Calculated properties

Compound, Symmetry, Method, Result, measured
NaZnBi, P4/nmm, DFT (PBE), net spin moment 0.0 μB/atom, -
Rb2CuAuCl6, I4/mmm, HSE06 with spin-orbit coupling, HSE06+SOC band gap indirectness (E_dir − E_g) 0.06 eV, -
KNa(NO3)2, Pc, r2SCANh, volume per atom 14 Å³/atom, -
Ba2NiF6, P-3m1, DFT (PBE), ΔE_f -3.1 eV per atom, -
Mg2ScRuO6, C2, DFT (r2SCAN), density ρ 4.49 g/cm³; E_hull (compound itself excluded from the hull) 33 meV atom⁻¹; cohesive energy (E_coh) 5.59 eV per atom, -
Pt4Se3Cl2, C2/c, r2SCAN+rVV10, theoretical bandgap energy 0.7 eV, -
Rb2BaMgBr6, Fm-3m, r2SCAN+rVV10, density ρ 3.60 g/cm³; E_hull (compound itself excluded from the hull) 97 meV atom⁻¹; cohesive energy (E_coh) 3.45 eV per atom, -
AgCrF7, Imma, r2SCAN+U, net spin moment 0.0 μB/atom, -
GeH2Br2, P-1, r2SCAN+D4, ΔE_f -0.3 eV per atom, -
NaScSn, Pnma, DFT (r2SCAN), ΔE_f -0.4 eV per atom, -
B2 AuZn, Pm-3m, DFT (r2SCAN), volume per atom 16 Å³/atom, volume = 15.48 Å³/atom (diffraction)
Cu3PdO4, P42/m, DFT (r2SCAN), ΔE_f -0.7 eV per atom, -